Calculated properties

| crystal | symmetry | system | functional | remark | mean atomic volume [A^3/atom] | experimental value |
|---|---|---|---|---|---|---|
| Al | P6/mmm | - | DFT (r2SCAN) | - | 18.3 | Al (Fm-3m): volume = 16.41 Å³/atom (diffraction) |
| Si | C2/m | - | DFT-PBEsol | - | 20.9 | Si (Fd-3m): volume = 20.02 Å³/atom (298 K, diffraction) |
| CoPt2AgAl4 | Pmmm | - | hybrid DFT (HSE06) | doubtful: it relaxed to a cell whose proportions differ from the given one's by over 8% | 14.3 | - |
| post-perovskite MgGeO₃ | Cmcm | under biaxial strain of -0.5% in the (001) plane | DFT-PBEsol | - | 9.1 | unstrained MgGeO3 (C2/c): volume = 10.88 Å³/atom (293 K, diffraction) |
| ScAg₅ | C2/m | under biaxial strain of +1% in the (010) plane | DFT (r2SCAN) | - | 18.0 | - |
| GaAlPSb | P2/m | - | DFT (r2SCAN) | - | 25.1 | - |
| Sr₄Hf₃O₁₀ | I4/mmm | under biaxial strain of +0.5% in the (110) plane | MACE-MPA-0 (machine-learned potential) | - | 14.8 | - |
| CaYAg₂Ga₄ | Amm2 | - | DFT (r2SCAN) | - | 19.6 | - |
| RhSn₂ | Cmce | under biaxial strain of +1% in the (010) plane | hybrid DFT (HSE06) | - | 20.5 | unstrained RhSn2 (I4/mcm): volume = 19.25 Å³/atom (diffraction) |
| Ni₃In₄Sn | P4mm | - | SevenNet-0 (machine-learned potential) | - | 18.6 | - |
| LaPd₃B | Pm3̄m | - | PBEsol+U | - | 16.4 | volume = 15.13 Å³/atom (diffraction) |
| CsClF₆ | R3̄ | - | hybrid DFT (HSE06) | - | 18.3 | - |